DFT results

At the MS1 level, a (10-10)-oriented surface of trigonal KBiS2 [P-3m1] (d_slab = 14.0 Å) shows a calculated smallest valence-to-conduction band gap at the same k-point of 1.991 eV. Experiment gives bulk KBiS2 (alloy, Fm-3m) a band gap of 1.23 eV (diffuse reflectance).

At the GGA-PBEsol level, Se substituting for As in Cu3AsS4 [P-43m] (1 in 4) shows a D(E) averaged from about 0.4 eV below to about 0.4 eV above E_F of 0.420 states/eV per atom.

At the GGA-PBEsol level, the (110) surface of Rh3NiGa2 [P4/mmm] (8.4 Å film) shows a net magnetic moment μ of 0.21 μ_B/atom.

At the HSE level, lithium on the silicon site (Li_Si) in hexagonal SiO2 [P6_322] (1-in-12 replacement) shows a unit-cell parameter a of 5.142 angstrom, a lattice parameter c of 8.700 angstrom, an average distance from the dopant site to its 4 nearest neighbors of 1.918 angstrom and a relative change in mean atomic volume of 4.218 %.

According to GGA-PBEsol, a (1 0 0)-oriented surface of monoclinic Pt6Ni5Al [C2/m] (d_slab = 12.9 Å) has a work function of 5.38 eV.

According to PBEsol+DMFT, orthorhombic Fe3Pt4In [Pmmm] has a calculated bandgap of 0.00 eV.

According to r2SCAN+SOC, a neutral Sr vacancy in SrY3In4 [P4/mmm] (32-atom cell) has a D(E) averaged from about 0.4 eV below to about 0.4 eV above E_F of 0.567 states/eV per atom.

At the r2SCAN+SOC level, a (10-11)-oriented surface of AlB2-type ZrB2 (d_slab = 8.6 Å) shows a calculated bandgap of 0.00 eV.

At the PET-OMAD-S (machine-learned potential) level, a neutral yttrium vacancy defect (Vac_Y) (site 1 of 2) in orthorhombic LaY3Te4 [Cmmm] (48-atom host supercell, chemical potentials taken from the elemental phases) shows a defect formation enthalpy ΔH_f of 1.33 eV.

At the HISS level, a (1 1 0)-oriented surface of monoclinic RbLiZnO2 [C2/m] (d_slab = 12.7 Å) shows an IP of 4.57 eV.

According to optPBE-vdW, a (11-20)-oriented surface of trigonal RhNi2Te6 [P-31m] (d_slab = 13.4 Å) (remark: doubtful: it includes the strain energy of another functional's geometry) has a specific surface energy of 0.65 J/m2.

At the MS0 level, Hf substituting for Nb in NbMo4 [I4/m] (1 in 5) shows a D(E) averaged from about 0.4 eV below to about 0.4 eV above E_F of 0.519 states/eV per atom.

At the HSE level, a (11-20)-oriented surface of hexagonal SrCuBi [P-6m2] (d_slab = 13.6 Å) (remark: doubtful) shows a calculated bandgap of 0.31 eV.

At the GGA-PBEsol level, a (1 0 0)-oriented surface of tetragonal WMo2O6 [P4_2/mnm] (d_slab = 9.8 Å) shows a D(E) averaged from about 0.2 eV below to about 0.2 eV above E_F of 0.375 states/eV per atom.

According to GGA-PBEsol, a (1 0 1)-oriented surface of rutile SnO2 [P4_2/mnm] (d_slab = 5.3 Å) has an electron affinity of 6.40 eV. Measurements on SnO2 (P42/mnm) find an electron affinity of 4.5 eV.

At the MACE-MPA-0 (machine-learned potential) level, Au substituting for Nb in A15 Nb3Sn [Pm-3n] (1 in 24) shows a substitution energy E_sub of 0.71 eV.